compound  symmetry  system  measured  method  remark  result
fluorite-type cobalt disilicide  -  -  -  r²SCAN  -  D(E) averaged from about 0.2 eV below to about 0.2 eV above E_F 0.331 states/eV per atom; avg. Fermi velocity v_F 7.709 10⁵ m/s
InNi2O6Sb  R3, no. 146  -  ordered moment = 1.89 μB (trigonal corundum-related Ni3TeO6 type, for Ni, 1.7 K, neutron powder diffraction)  SCAN  -  maximum site-projected spin moment 1.626 μB
ordered Hf0.4Ti0.6N  R-3m, no. 166  uniaxial [0001] strain of -1.5%  -  GGA-PBE  -  D(E) averaged from about 0.2 eV below to about 0.2 eV above E_F 0.398 states/eV per atom; E_strain 2.637 meV atom⁻¹; stress along the uniaxial loading direction (positive for tension) -5.343 GPa
ordered AlP0.4As0.6  R3m, no. 160  -  -  GGA-PBE  -  static dielectric constant ε_0 11.1
tantalum vanadium molybdenum phosphide (Ta2VMoP4)  Pm, no. 6  -  -  PET-OMat-S (machine-learned potential)  -  volume per atom 15.2 A^3/atom
intermetallic CaEuAl8  Cmmm, no. 65  -  -  AM05  doubtful  D(E) averaged from about 0.2 eV below to about 0.2 eV above E_F 0.335 states/eV per atom; spin polarization P close to the Fermi level 11.76 %
MnSe  R-3m  -1.5% biaxial strain in the (0001) plane  unstrained MnSe (P63mc): volume = 24.70 Å³/atom (diffraction)  PET-OMat-S (machine-learned potential)  -  volume per atom 19.5 A^3/atom
barium monogermanide  Cmcm, no. 63  -  -  r²SCAN  -  D(E) averaged from about 0.2 eV below to about 0.2 eV above E_F 0.233 states/eV per atom
CdI2-type ferrous bromide  -  uniaxial [11-20] strain of +0.5%  unstrained FeBr2 (CdI2-type, P-3m1): ordered moment = 4.4 μB (for Fe)  DFT-LDA  -  D(E) averaged from about 0.2 eV below to about 0.2 eV above E_F 0.866 states/eV per atom; avg. Fermi velocity v_F 1.222 10⁵ m/s; spin polarization P close to the Fermi level -99.98 %; maximum site-projected spin moment 3.474 μB; E_strain 0.165 meV atom⁻¹; stress along the uniaxial loading direction (positive for tension) 0.353 GPa
MoNbSe4  P-6m2  -  -  r²SCAN+rVV10  -  D(E) averaged from about 0.2 eV below to about 0.2 eV above E_F 0.443 states/eV per atom
wurtzite CdS  P63mc  +2% biaxial strain in the (0001) plane  -  CHGNet 0.3.0+D3(BJ) (machine-learned potential)  -  E_strain 4.935 meV atom⁻¹; mean in-plane stress (negative in compression) 1.211 GPa
strontium hafnium titanium oxide (Sr3HfTi2O9)  P4/mmm, no. 123  -0.5% equibiaxial strain in (100)  -  r²SCAN  -  electron effective mass m* 0.67 m_0